Computed values

Within r²SCAN+rVV10, Mn3Si [Fm-3m, no. 225] is found to have an atomic volume of 12 Å^3/atom. Experiment gives Mn3Si (Fm-3m) a volume of 11.67 Å³/atom (diffraction).
Within rVV10, C2H6Mg [P2_1/c, no. 14] is found to have an atomic volume of 9 Å^3/atom.
AgLaMgSn2 [I-4m2, no. 119] was studied in r²SCAN-L, where its atomic volume equals 26 Å^3/atom.
Within r2SCAN, Mo4Ta3 [I4/mmm, no. 139] is found to have an atomic volume of 16 Å^3/atom.
C18H10Cl2O2S2 [P-1, no. 2] was studied in MACE-MPA-0+D3(BJ) (machine-learned potential), where its atomic volume equals 12 Å^3/atom. As measured, it has a volume of 11.20 Å³/atom (130 K, diffraction).
bcc Ge was studied in SCAN+rVV10, where its atomic volume equals 18 Å^3/atom. Measurements on Ge (Fd-3m) find a volume of 22.63 Å³/atom (diffraction).
Within rev-vdW-DF2, Br3ClV [Pmn2_1, no. 31] (at 0.5 GPa) is found to have an atomic volume of 30 Å^3/atom.
Within r2SCAN, Y7In2Se3 [C2/m] (+1.5% biaxial strain in the (001) plane) is found to have an atomic volume of 28 Å^3/atom.